crystal, symmetry, system, functional, remark, result, measured
hexagonal HfB2, -, -, HSE06+SOC, -, intrinsic Seebeck coefficient along the a axis at 300 K -10 uV/K; intrinsic Seebeck coefficient along the a axis at 600 K -20 uV/K; intrinsic Seebeck coefficient along the a axis at 900 K -29 uV/K; intrinsic c-axis thermopower at 300 K -10 uV/K; intrinsic c-axis thermopower at 600 K -20 uV/K; intrinsic c-axis thermopower at 900 K -30 uV/K, -
CsBrO3, R3m, electrons, r²SCAN+SOC, -, maximum S²σ/τ at 300 K for abs(S) ≥ 100 μV/K 4.6 ×10¹⁰ W/(m K² s), -
In2SrN2, "P63/mmc, no. 194", -, HSE06+SOC, -, intrinsic carrier concentration at 600 K 3.7e+14 cm⁻³; intrinsic carrier concentration at 900 K 2.7e+16 cm⁻³, -
cubic perovskite AgNiF3, Pm-3m, -, r²SCAN+U, has imaginary modes; without LO-TO splitting, highest Γ-point phonon frequency 509 1/cm, -
Er2CuS2O14Te2, "P-1, no. 2", -, r²SCAN, -, average volume per atom 13.1 Å^3/atom, "volume 13.23 Å³/atom (298 K, diffraction)"
YInSeS, P-6m2, -, r²SCAN+rVV10, without LO-TO splitting, highest Γ-point phonon frequency 287 1/cm, -
SnPtO4, "I41md, no. 109", -, r²SCAN, signs depend on the cell's orientation, ionic part of the EO coefficient r33 0.33 pm/V; ionic part of the EO coefficient r51 -0.62 pm/V; ionic part of the EO coefficient r13 0.90 pm/V, -
RaF2, "Fm-3m, no. 225", electrons in the conduction band, HSE06+SOC, -, highest power factor normalised by the relaxation time at 300 K 2.7 ×10¹⁰ W/(m K² s); highest power factor normalised by the relaxation time at 600 K 7.6 ×10¹⁰ W/(m K² s); highest power factor normalised by the relaxation time at 900 K 14 ×10¹⁰ W/(m K² s), -